First-principles data

Experimentally, unstrained CrNbO6Sr2 (Fm-3m) has a band gap of 2.36 eV (diffuse reflectance). DFT-HSE06 gives CrNbO6Sr2 (#12) (+3% [010] uniaxial strain, lateral dimensions fixed) (remark: not the ground state) a calculated band gap of 3.35 eV.
MS0 predicts that Mg2Pb2S5Sn (#160) has a calculated band gap of 0.58 eV.
DFT-HSE06 gives LiTaPtCd (F-43m) a calculated band gap of 1.27 eV.
HISS+SOC predicts that GePtZr (#189) has a calculated band gap of 0.00 eV.
DFT-HSE06 predicts that Ba2HfS4 (#139) (-2.25% equibiaxial strain in (001)) has a calculated band gap of 1.36 eV.
DFT-PBEsol gives Cd3OSeTe4Zn3 (#8) a calculated band gap of 0.00 eV.
rVV10 gives Tl3OCl (C2/m) a calculated band gap of 0.19 eV.
DFT-HSE06 predicts that ordered Cd0.625Hg0.375S (#156) (-3% equibiaxial strain in (0001)) has a calculated band gap of 1.18 eV.
DFT-HSE06 predicts that CSiTi2 MAX phase (+1.5% equibiaxial strain in (0001)) has a calculated band gap of 0.00 eV.
DD-r2SCANH gives LaNaO6Sn2 (#146) a calculated band gap of 4.97 eV.
PBEsol+D3 gives trigonal AgC2N3 (P3121) (+2.25% shear strain between [0001] and [11-20]) a calculated band gap of 3.23 eV.
DFT (LDA) predicts that AsRbS2 (#9) (+2% biaxial strain in (010), no Poisson relaxation) has a calculated band gap of 1.87 eV.
HSEsol predicts that AsBa2 (#225) has a calculated band gap of 0.00 eV.
Measurements on S2W (P63/mmc) find a band gap of 1.4 eV (layered van der Waals crystal, 300 K, ionic liquid-gated ambipolar transistor transfer curves). HISS+SOC predicts that tungstenite (S2W) (#194) has a calculated band gap of 1.64 eV.
DFT (LDA) gives Br6CsHgLa (#149) (at 1 gigapascals) a calculated band gap of 1.86 eV.
DFT-HSE06 predicts that Al4AsGa2N5 (#8) has a calculated band gap of 0.00 eV.
DFT-HSE06 gives Ge4O3S5 (#1) a calculated band gap of 3.32 eV.
DFT-PBEsol gives BaMgSr (#74) a calculated band gap of 0.00 eV.
r2SCAN+SOC gives CsNa5Bi2 (P3m1) a calculated band gap of 0.00 eV.
LAK gives GaScIn2N4 (Cm) (-1% biaxial strain in the (100) plane) a calculated band gap of 2.04 eV.
PBEsol+DMFT predicts that VCrTi2Ta2C6 (C2) has a calculated band gap of 0.00 eV.
DFT-r2SCAN predicts that Cu2GaMg (#123) (strained +1.2% in shear between [100] and [001]) has a calculated band gap of 0.00 eV.
HISS+SOC predicts that F4FrK3 (#65) has a calculated band gap of 7.61 eV.
vdW-DF3-opt2 gives Ba2CuAu (P63/mmc) a calculated band gap of 0.00 eV.